DFT results

We ran HSE06+D3 on HgBrCl (Pmmn, No. 59) and found that its theoretical smallest valence-to-conduction band separation at the same k-point is 2.54 eV, its density is 5.89 g/cc and its formation energy ΔE_cp relative to the most competing phases is 43 meV per atom. As measured, HgBrCl (phase not stated) has a density of 5.72 g/cm³.
When Cu₂ZnSiO₄ (C2/c, No. 15) is calculated with DFT-HSE06, the theoretical smallest valence-to-conduction band separation at the same k-point is 2.96 eV.
When CuAlGeSe4 (I-4) is calculated with DFT-HSE06, the theoretical smallest valence-to-conduction band separation at the same k-point is 1.45 eV.
When GaCl₂ (gallium dichloride) (Pnna, No. 52) is calculated with DFT-HSE06, the theoretical smallest valence-to-conduction band separation at the same k-point is 4.55 eV.
When ThTeF₂ (I-4m2, No. 119) is calculated with r2SCAN+D4, the theoretical smallest valence-to-conduction band separation at the same k-point is 2.62 eV.
When YOAt (C2/m, No. 12) is calculated with HSE06+D3, the theoretical smallest valence-to-conduction band separation at the same k-point is 3.58 eV, the density is 6.80 g/cc and the formation energy ΔE_cp relative to the most competing phases is 35 meV per atom.
When CsRb₄F₅ (I4/m, No. 87) is calculated with DFT-HSE06, the theoretical smallest valence-to-conduction band separation at the same k-point is 7.25 eV.
We ran DFT-HSE06 on calcite-type AlBO3 (R-3c) and found that its theoretical smallest valence-to-conduction band separation at the same k-point is 8.05 eV.
We ran DFT-HSE06 on LuGeSbO6 (P312) and found that its theoretical smallest valence-to-conduction band separation at the same k-point is 5.46 eV.
We ran DFT-HSE06 on SrZnO₂ (strontium zinc oxide) (Pnma, No. 62) and found that its theoretical smallest valence-to-conduction band separation at the same k-point is 3.84 eV. Measurements on SrZnO2 (Pnma) find a band gap of 3.95 eV (nanostructure, optical absorption edge).
We ran DFT-HSE06 on Ba₂BiScO₆ (Fm-3m, No. 225) and found that its theoretical smallest valence-to-conduction band separation at the same k-point is 3.59 eV.
When Ca11Te9Br4 (C2/m) is calculated with DFT-HSE06, the theoretical smallest valence-to-conduction band separation at the same k-point is 2.68 eV.